- MgNa2SnS4 (space group P-42m): PET-OMAD-S (machine-learned potential) mean atomic volume 26 A^3/atom
- orthorhombic elemental antimony (Sb) (space group Imma, #74): HSE06+D3(BJ) mean atomic volume 28 A^3/atom; vs experiment: Sb (R-3m): volume = 29.96 Å³/atom (4 K, diffraction)
- hexagonal PdZr6Se2 (space group P-62m, #189), at p = 10 GPa: HSE mean atomic volume 19 A^3/atom
- monoclinic ordered Cs2SeTe0.5S1.5 (space group Cc, #9), P1 ordering, 38% unlike pairs: GGA-PBEsol mean atomic volume 35 A^3/atom